{"formula": "perovskite potassium trifluorocobaltate(II)", "experimental value": "volume = 13.49 Å³/atom (diffraction)", "xc": "DFT (PBE)", "volume [Å³ per atom]": 13.9}
{"formula": "cementite (triiron carbide)", "sg": "Pnma", "experimental value": "volume = 9.70 Å³/atom (300 K, diffraction)", "xc": "optB86b-vdW", "volume [Å³ per atom]": 9.2}